Calculated properties

crystal, symmetry, system, lab value, functional, remark, theoretical band gap E_g [eV]
orthorhombic W3TaC2N2, Pmm2, "biaxial ε_∥ = -1%, (001) plane", -, PBEsol, -, 0.00
trigonal Cd3SSe2, P-3m1, -, -, r2SCAN+D4, doubtful: the gap is so narrow that the bands may be crossed or inverted, 0.14
trigonal GaInSb2N4, P3m1, keeping the InGaAl2N4 lattice, -, PBE, -, 0.00
tetragonal Ta2LaKO6, P4/mmm, keeping the KLaV2O6 lattice, -, r2SCAN, -, 0.00
galena (PbS), Fm-3m, -, band gap = 0.4 eV (298 K), rev-vdW-DF2, -, 0.39
ScTaInC, P3m1, P3m1 order with 17% unlike pairs, -, LAK, -, 0.00
triclinic CrBr2, P-1, "(001) in-plane biaxial strain of +1%, no out-of-plane cell relaxation", -, PBE+D3(BJ), -, 0.41
layered CoLiO2, -, "biaxial ε_∥ = +2%, (0001) plane", -, HSE06, -, 4.03
tetragonal CPb3, P-4m2, "biaxial ε_∥ = +3%, (001) plane", -, PBEsol, -, 0.00
rhombohedral MgBaSe2, R-3m, -, -, HSE06@PBE, -, 2.65
triclinic Al3Ga3AsP5, P1, -, -, PBE, -, 1.53
Ti4S7Se, Pm, on the lattice of Sn4S7Se, -, HSEsol, -, 1.24
monoclinic PtHfS2Te2, Pm, "biaxial ε_∥ = -1%, (001) plane", -, PBE, -, 0.00
cubic GaCoRe2, Fm-3m, keeping the Fe2CoGa lattice, -, PBE, -, 0.00
monoclinic Ag2GeO2, C2/c, +3% strain applied along the [001] axis, -, PBEsol, -, 1.29
rhombohedral NiCo2RuSi4, R-3m, "-3.6% [11-20] uniaxial strain, lateral dimensions fixed", -, PBEsol, -, 0.00
SnGe2O6, C2, "+2% biaxial strain in the (010) plane, other dimensions held", -, PBEsol, -, 2.54
TlSe-type TlInS2, I4/mcm, -, "TlInS2 (monoclinic layered, C2/c): band gap = 2.23 eV (300 K, optical measurements)", optB88-vdW, -, 0.91
monoclinic CrFeSiGe, P21, "biaxial ε_∥ = -0.5%, (100) plane", -, LDA, -, 0.00
orthorhombic TiSi, Cmmm, "(010) in-plane biaxial strain of +1%, no out-of-plane cell relaxation", "unstrained TiSi (Pnma): band gap = 0 eV (metallic, no gap)", PBEsol, -, 0.00
tetragonal VTaS5, I4mm, -, -, revPBE, -, 0.00
tetragonal Mg2SiO4, I4/mmm, -, "Mg2SiO4 (forsterite, Pnma): band gap = 8.7 eV (300 K, normal-incidence specular reflectance)", GW (G₀W₀@PBE), -, 5.77
BiSb5Te9, -, "sheet, -1% uniaxial strain in its plane, at right angles to a shortest lattice vector", -, revPBE, -, 0.73
hexagonal La2O3, -, "biaxial ε_∥ = +0.5%, (0001) plane", "unstrained La2O3 (P-3m1): band gap = 6.0 eV (indirect, approximate)", HSE06, -, 5.23
trigonal Te, P3221, -, band gap = 0.33 eV (0 K), r2SCAN+D3(BJ), -, 0.30
Zr2Se3Te, -, "2D sheet, keeping the W2Se3Te lattice", -, HSE06, -, 0.00
monoclinic SnSi3O8, C2/m, -, -, PBE, -, 3.11
CrGaS2I2, -, sheet, -, RPBE, -, 0.41
monoclinic SnGeTe2, Cm, -, -, LAK, -, 0.50
orthorhombic Zr2PbBaO6, Pmm2, +0.8% strain applied along the [001] axis, -, PBE0@PBE, -, 5.64
tetragonal Sn2LaKO6, P4/mmm, -, -, GW (G₀W₀@PBE), -, 2.43
WMo3S8, Pmm2, -, -, HSE06, -, 1.47